ordered Sn₀.₃₁₂₅Ge₀.₆₈₇₅ (space group Pmm2, No. 25), +1.5% biaxial strain in the (010) plane
functional: MACE-MPA-0 (machine-learned potential)
atomic volume: 27.2 A^3/atom

In₂Al₄NSb₅ (space group P3m1, No. 156), at 6 GPa
functional: MACE-MPA-0 (machine-learned potential)
atomic volume: 25.9 A^3/atom

beta-MoGe₂
functional: DFT (PBEsol)
atomic volume: 14.9 A^3/atom
expt.: MoGe2 (Pnma): volume 15.65 Å³/atom (diffraction)

Sc2YAlP4 (space group Pmmm), at 5 GPa
functional: DFT (PBEsol)
atomic volume: 17.8 A^3/atom

Mg₆InSn (space group P4/mmm, No. 123)
functional: DFT (PBE)
atomic volume: 22.7 A^3/atom

WS₃ (space group Pm-3m, No. 221), +4.5% biaxial strain in the (001) plane
functional: DFT (LDA)
atomic volume: 26.3 A^3/atom

KNCO (space group R3m, No. 160)
functional: PET-OMAD-S (machine-learned potential)
atomic volume: 19.9 A^3/atom

anatase TiO₂, +2.4% biaxial strain in the (001) plane
functional: DFT (PBEsol)
atomic volume: 11.5 A^3/atom
expt.: unstrained TiO2 (I41/amd): volume 11.36 Å³/atom (diffraction)

IrAg2CuAl2 (space group P-4m2)
functional: MACE-MPA-0 (machine-learned potential)
atomic volume: 18.2 A^3/atom

TaMoSe2Te2 (space group P-6m2)
functional: DFT (LDA)
atomic volume: 22.4 A^3/atom

ordered Ge₀.₇₅Si₀.₂₅O₂ (space group R-3, No. 148), +2.4% biaxial strain in the (0001) plane
functional: DFT (PBEsol)
atomic volume: 8.6 A^3/atom

Ca₂PbHf₃O₉ (space group P4/mmm, No. 123)
functional: DFT (PBE)
atomic volume: 14.0 A^3/atom

WNb4C5 (space group R-3m)
functional: r2SCAN+rVV10
atomic volume: 11.2 A^3/atom

Al2NP (space group P3m1), -0.75% biaxial strain in the (0001) plane
functional: DFT (PBEsol)
atomic volume: 14.8 A^3/atom

wurtzite AlN, +1% uniaxial strain along [0001]
functional: DFT (PBEsol)
atomic volume: 10.7 A^3/atom
expt.: unstrained AlN (P63mc): volume 10.43 Å³/atom (diffraction)

Ga4SeS3 (space group P3m1), +0.5% biaxial strain in the (0001) plane
functional: PBEsol+D3
atomic volume: 21.8 A^3/atom

Hf2N2O (space group P-1)
functional: SevenNet-l3i5+D3(BJ) (machine-learned potential)
atomic volume: 12.4 A^3/atom

TaNb₃WC₅ (space group R3m, No. 160)
functional: PET-MAD-S 1.6 (machine-learned potential)
atomic volume: 11.1 A^3/atom

MgZn₂O₃ (space group P-3m1, No. 164)
functional: rigid-ion Morse (force field)
atomic volume: 9.2 A^3/atom

calcite-type ScBO₃, at 6 GPa
functional: PET-OMat-S (machine-learned potential)
atomic volume: 9.9 A^3/atom
expt.: ScBO3 (R-3c) at ambient pressure: volume 9.93 Å³/atom (diffraction)

Ni2Cu3Al3 (space group C2/m)
functional: DFT (PBEsol)
atomic volume: 12.2 A^3/atom

WMoS4 (space group R3m), +1.5% uniaxial strain along [1-100]
functional: MACE-MPA-0+D3(BJ) (machine-learned potential)
atomic volume: 17.8 A^3/atom

TaBGe₂ (space group R3m, No. 160)
functional: PET-MAD-S 1.6 (machine-learned potential)
atomic volume: 15.2 A^3/atom

lithium niobate-type TiFeO₃
functional: PET-OMat-S (machine-learned potential)
atomic volume: 10.9 A^3/atom
expt.: TiFeO3 (R-3): volume 10.53 Å³/atom (diffraction)

SnSi₄CGe₄ (space group R3m, No. 160)
functional: DFT (PBEsol)
atomic volume: 20.2 A^3/atom

Na₂LiAg₂F₅ (space group Imm2, No. 44), at 12 GPa
functional: DFT (PBE)
atomic volume: 11.4 A^3/atom

HfTi3Si4 (space group P21/m), P21/m order with 30% unlike pairs
functional: MACE-MPA-0 (machine-learned potential)
atomic volume: 15.4 A^3/atom

SnGeCS (space group R3m, No. 160), at 16 GPa
functional: PET-OMAD-S (machine-learned potential)
atomic volume: 15.8 A^3/atom

SnGeSi4N8 (space group Pm), +0.5% biaxial strain in the (001) plane
functional: DFT (PBE)
atomic volume: 12.0 A^3/atom

6H-ZnS
functional: r2SCAN+D3(BJ)
atomic volume: 19.3 A^3/atom
expt.: ZnS (8-layer polytype, P63mc): volume 19.71 Å³/atom (diffraction)

HfN (space group P6₃/mmc, No. 194)
functional: LAK
atomic volume: 11.8 A^3/atom
expt.: HfN (Fm-3m): volume 11.53 Å³/atom (diffraction)

Cu2InAlO4 (space group C2/m), -1% biaxial strain in the (001) plane
functional: RPBE
atomic volume: 12.5 A^3/atom